DFT results

* titania (TiO2) (space group Fd-3m): LDA crystallographic density D_x 1.869 g/cm³, mean nearest-neighbor separation 1.793 Å, unit-cell parameter a 8.280 Å, ⟨d_NN⟩ (Ti site, 4-fold coordination) 1.793 Å [measured: TiO2 (phase not stated): density 4.26 g/cm³]
* MnMoS3 (space group P21/m), on the lattice of TiMoS3: HSE06 largest local magnetic moment (spin contribution) 3.923 Bohr magnetons
* K4AgInH8 (potassium silver indium hydride) (space group Cmmm): GGA-PBE enthalpy of formation 0.07 eV atom⁻¹
* MgCd4Se3Te2 (space group R3m): SCAN theoretical electronic band gap 0.70 eV
* Na6S2O8FCl (space group Fm-3m): MS2 (remark: doubtful) directional harmonic mean hole mass ⟨1/m_h*⟩⁻¹ 5.545 mₑ
* Zr2TiO6 (zirconium titanium oxide) (space group P-3m1): GGA-PBE enthalpy of formation -3.13 eV atom⁻¹
* ordered PtGe0.5Si0.5 (space group Pmm2): GGA-PBEsol DOS within ~0.2 eV of E_F 0.543 states/eV per atom, mean carrier speed at the Fermi energy 5.567 10⁵ m/s
* indium metal (In) (space group Im-3m): GGA-PBEsol DOS within ~0.2 eV of E_F 0.463 states/eV per atom, mean carrier speed at the Fermi energy 15.10 10⁵ m/s, C11 43.59 GPa, C12 46.62 GPa, C44 11.54 GPa
* fluorite-type platinum dialuminide (space group Fm-3m): r²SCAN volume 17.2 Å³ per atom [measured: volume 17.20 Å³/atom (diffraction)]
* ordered Al0.5In0.5CuO2 (space group P2/m): GGA-PBE arithmetic mean of the Voigt and Reuss shear moduli 53.09 GPa, Hill Young's modulus E_H 141.5 GPa, polycrystalline Poisson's ratio ν (Hill average) 0.333, v_L (polycrystal) 6.118 km/s, transverse wave speed c_T in a polycrystalline solid 3.061 km/s
* rhombohedral barium titanium oxide (space group R3m), biaxially strained by +0.8% in the (10-10) plane: GGA-PBE theoretical electronic band gap 2.54 eV [measured: unstrained BaTiO3 (P4mm): band gap 3.4 eV]
* CoZnFe4O8 (cobalt zinc iron oxide) (space group F-43m): r²SCAN largest local magnetic moment (spin contribution) 4.130 Bohr magnetons
* B-Nb2O5 (space group C2/c), -0.8% uniaxial strain along [010]: GGA-PBE directional harmonic mean hole mass ⟨1/m_h*⟩⁻¹ 3.768 mₑ
* ReMoS2Se2 (space group P-6m2), biaxially strained by -0.5% in the (0001) plane: PBE+D3(BJ) DOS within ~0.2 eV of E_F 0.363 states/eV per atom, strain energy per atom 0.512 meV per atom, average in-plane normal stress (+ tensile, − compressive) -0.912 GPa
* 21R-SiC (space group R3m): GGA-PBEsol energy relative to the P63mc phase -0.64 meV per atom
* SiTeO4 (space group Cmmm): MACE-MPA-0+D3(BJ) (machine-learned potential) softest optical mode frequency at q = 0 (negative if unstable) 34.63 cm^-1
* Fe-Co-Ni compound Fe5Co2Ni3 (space group P2/m), -1% [010] uniaxial strain: GGA-PBEsol volume 10.7 Å³ per atom
* SrBeS4 (strontium beryllium sulfide) (space group P2_1/c): GGA-PBE enthalpy of formation -0.77 eV atom⁻¹
* zirconium mononitride (ZrN) (space group Fm-3m), lattice parameters set to TiN values: GGA-PBEsol DOS within ~0.2 eV of E_F 0.253 states/eV per atom, mean carrier speed at the Fermi energy 12.36 10⁵ m/s, arithmetic mean of the Voigt and Reuss shear moduli 257.5 GPa, Hill Young's modulus E_H 685.2 GPa, C11 1521 GPa, C12 249.7 GPa [measured: unstrained ZrN (fcc, Fm-3m): Young's modulus 510 GPa; unstrained ZrN (rock salt, Fm-3m): shear modulus 153 GPa (average shear modulus)]
* Bi3Sb3Se4Te5 (space group Cm): PBE+D3(BJ) enthalpy of formation -0.23 eV atom⁻¹
* BiSbI6, atomically thin sheet: GGA-PBE ionization energy 6.34 eV
* In2GaAs3 (space group P3m1), +1.5% biaxial strain in the (0001) plane: GGA-PBEsol (remark: doubtful: the gap is so narrow that the bands may be crossed or inverted) theoretical electronic band gap 0.04 eV
* tungstic oxide (WO3) (space group P-42_1m), +1.5% [110] uniaxial strain: r²SCAN unit-cell parameter a 7.611 Å, cell length c 3.868 Å, crystallographic density D_x 6.874 g/cm³, mean nearest-neighbor separation 1.785 Å, minimum first-shell coordination distance d_min of W 1.770 Å, maximum first-shell bond length around tungsten 2.114 Å [measured: unstrained WO3 (P21/c): density 7.16 g/cm³]
* MnSnCl6 (manganese tin chloride) (space group R3), biaxially strained by +1% in the (0001) plane: HSE06 largest local magnetic moment (spin contribution) 4.549 Bohr magnetons
* SnTe (space group R-3m), on the lattice of GeTe: r²SCAN (remark: doubtful) DOS within ~0.2 eV of E_F 0.131 states/eV per atom
* Sn3S5Se (space group P3m1), biaxially strained by -0.75% in the (0001) plane: PBE+D3(BJ) theoretical E_g (direct) 1.231 eV
* Ti-Ta-Mo compound TiTaMo4 (space group P2/m): GGA-PBE volume 16.2 Å³ per atom
* α-cristobalite SiO2 (space group P41212), -1% uniaxial strain along [110]: HSE06@PBE theoretical E_g (direct) 7.434 eV [measured: unstrained SiO2 (P42/mnm): optical gap 8.75 eV (single crystal, 290 K, optical absorption threshold)]
* PtCoPd (space group P3m1): LDA magnetic moment per atom 0.86 μ_B/atom
* B20 cobalt monogermanide: GGA-PBEsol bulk elastic modulus 185 GPa
* CaBe2Sb2 (calcium beryllium antimonide) (space group P-3m1): GGA-PBEsol crystallographic density D_x 4.633 g/cm³, mean nearest-neighbor separation 2.619 Å, unit-cell parameter a 4.160 Å, cell length c 7.215 Å, ⟨d_NN⟩ (Be site, 4-fold coordination) 2.508 Å
* Al-Cu compound AlCu (space group P4/mmm): GGA-PBEsol volume 13.0 Å³ per atom [measured: AlCu (C2/m): volume 14.03 Å³/atom (diffraction)]